wurtzite ZnO in P63mc | PBE | C33: 196.6 GPa | C44: 36.94 GPa | polycrystalline Poisson's ratio ν (Hill average): 0.356 | polycrystalline longitudinal sound velocity: 5.814 km s⁻¹ | shear sound speed (polycrystalline): 2.748 km s⁻¹ | θ_D^el: 397.6 K; vs experiment: C33 = 210.9 GPa (zincite, single crystal, 298 K), C44 = 42.5 GPa (hexagonal, single crystal, 293 K), Poisson's ratio = 0.357 (wurtzite, single crystal, 293 K, Hill average from single-crystal constants, ultrasonic pulse), longitudinal speed of sound = 5.96 km/s (Voigt-Reuss-Hill average of measured elastic constants), transverse speed of sound = 2.833 km/s (wurtzite, single crystal, 293 K, Hill average from single-crystal constants, ultrasonic pulse), Debye temperature = 416 K (wurtzite, calorimetric, low-temperature limit)
HfZr4CN4 in No. 44 | LDA (remark: doubtful: it includes the strain energy of another functional's geometry) | ΔE_f: -1.96 eV atom⁻¹
GaAl2PAs2 in No. 156, +0.75% uniaxial strain along [0001] | GW (G₀W₀@PBE) | computed min. direct gap: 1.813 eV
MoN in No. 194, +1.6% biaxial strain in the (0001) plane | LDA | average DOS within approximately ±0.2 eV of the Fermi level: 0.393 states/eV per atom
Sn2SiS4 in No. 14, +4.5% uniaxial strain along [010] | rev-vdW-DF2 | distance from Sn to its farthest first-shell neighbor: 2.833 Å | mean strain normal to the load axis: -1.144 %
SnAs2CSe5 in No. 156 | PET-OMat-S (machine-learned potential) (remark: doubtful: it includes the strain energy of another functional's geometry) | ΔE_f: 0.39 eV atom⁻¹
Na3Ag2 in No. 123, at 2 GPa | PBEsol | cell parameter a: 3.627 Å | lattice constant c: 16.62 Å | D_calc: 4.323 g/cm³ | nearest-neighbor distance averaged over all atoms: 3.017 Å | minimum first-shell coordination distance d_min of Ag: 2.946 Å | distance from Ag to its farthest first-shell neighbor: 3.041 Å
Cd2HgZnS4 in No. 156, -1.6% biaxial strain in the (0001) plane | r2SCAN | cell parameter a: 4.003 Å | lattice constant c: 13.63 Å | D_calc: 5.434 g/cm³ | nearest-neighbor distance averaged over all atoms: 2.457 Å | minimum first-shell coordination distance d_min of Cd: 2.514 Å | distance from Cd to its farthest first-shell neighbor: 2.522 Å
HfTaTe4 in No. 10 | r2SCAN (remark: doubtful: it includes the strain energy of another functional's geometry) | ΔE_f: -0.65 eV atom⁻¹
NaNbO2S in No. 123, at 10 GPa | PBEsol (remark: doubtful) | hole eff. mass (directional harmonic avg.): 0.209 m_0
ScInAl2O6 in No. 146, -4.5% uniaxial strain along [0001], other dimensions held | PBE | nearest-neighbor distance averaged over all atoms: 1.922 Å | minimum first-shell coordination distance d_min of Al: 1.876 Å | distance from Al to its farthest first-shell neighbor: 1.960 Å
bcc W | PBE | C44: 144.4 GPa | polycrystalline Poisson's ratio ν (Hill average): 0.290 | polycrystalline longitudinal sound velocity: 5.153 km s⁻¹ | shear sound speed (polycrystalline): 2.802 km s⁻¹ | θ_D^el: 368.4 K; vs experiment: C44 = 151.4 GPa (single crystal), Poisson's ratio = 0.28 (bulk), longitudinal speed of sound = 5174 m/s (bcc, 298 K), transverse speed of sound = 2887 m/s (293 K), Debye temperature = 384 K (from elastic constants, T to 0 K)
Ga2AlBN4 in No. 6, on the lattice of In2AlBN4 | PBEsol (remark: doubtful) | hole eff. mass (directional harmonic avg.): 0.424 m_0
CaMgPI in No. 160 | PET-MAD-S 1.6 (machine-learned potential) | ΔE_f: -1.36 eV atom⁻¹
RbLuAg8Sb4 in C2/m | r2SCAN | ΔE_f: -0.17 eV atom⁻¹
CsLaCl4 in R-3m, at 4.5 GPa | PBE | computed min. direct gap: 4.322 eV
Zn7S4Se3 in R3m | r2SCAN | cell volume per atom: 20.9 Å^3/atom
Al4HfZrC5 in No. 160, -2% biaxial strain in the (0001) plane | PBEsol | out-of-plane strain ε_⊥ for the (0001) orientation: 0.914 %
ordered GaSe0.5S0.5, sheet | HSE06@PBE | computed energy band gap: 2.87 eV
GePb4C5 in No. 160 | rev-vdW-DF2 | D_calc: 9.468 g/cm³ | nearest-neighbor distance averaged over all atoms: 2.188 Å | cell parameter a: 2.964 Å | lattice constant c: 66.48 Å | average distance from the Pb site to its first coordination shell: 3.031 Å
Fe2Pt3PdNi2 in No. 25 | WC | average DOS within approximately ±0.2 eV of the Fermi level: 0.881 states/eV per atom | spin polarization P close to the Fermi level: -53.95 % | maximum spin magnetic moment on a single atom: 3.150 μ_B
NiPt in No. 123, on the lattice of NiFe | PBEsol | magnetic moment: 0.00 Bohr magnetons per atom; vs experiment: unstrained Ni0.5Pt0.5 (alloy, Fm-3m): saturation moment per atom = 0.22 μB (average moment per atom)
BaCaSn2O6 in No. 123 | PBE | electron band mass: 0.16 m_0
MgPb in No. 51, -1.5% biaxial strain in the (001) plane | PBEsol | cell parameter a: 5.254 Å | b-axis length: 3.491 Å | lattice constant c: 5.393 Å | D_calc: 7.772 g/cm³ | nearest-neighbor distance averaged over all atoms: 3.155 Å | minimum first-shell coordination distance d_min of Mg: 3.155 Å
ordered Hf0.8Zr0.2N in No. 139, +1% biaxial strain in the (001) plane | PBEsol | cell volume per atom: 11.6 Å^3/atom
TiMoVN3 in Imm2, at 3 GPa | PBEsol | average DOS within approximately ±0.2 eV of the Fermi level: 0.625 states/eV per atom
ordered Ge0.5Si0.5O2 in No. 65, -0.8% uniaxial strain along [100] | PBEsol | lowest Γ-point phonon frequency excluding acoustic modes (imaginary reported as negative): 179.0 1/cm | average electronic part of the relative permittivity: 3.879
cubic K2SiF6 in No. 225, +1.5% uniaxial strain along [111] | PBEsol | cell volume per atom: 14.8 Å^3/atom; vs experiment: unstrained K2SiF6 (Fm-3m): volume = 14.99 Å³/atom (diffraction)
NbN in No. 109 | PBE | D_calc: 8.163 g/cm³ | nearest-neighbor distance averaged over all atoms: 2.220 Å | cell parameter a: 2.905 Å | lattice constant c: 10.31 Å | average distance from the N site to its 6 nearest neighbors: 2.234 Å; vs experiment: NbN (phase not stated): density = 8470 kg/m³, or 8.47 g/cm³
HfZr2TiO8 in No. 25, at 5 GPa | LDA | cell volume per atom: 10.1 Å^3/atom
Sb2Te3 in No. 166, +1% biaxial strain in the (0001) plane | PET-OMat-S+D3(BJ) (machine-learned potential) | lowest Γ-point phonon frequency excluding acoustic modes (imaginary reported as negative): 50.27 1/cm
Fe2CoPtNi4 in No. 25, +1.5% uniaxial strain along [010] | PBEsol | distance from Pt to its farthest first-shell neighbor: 2.579 Å | mean strain normal to the load axis: -0.504 %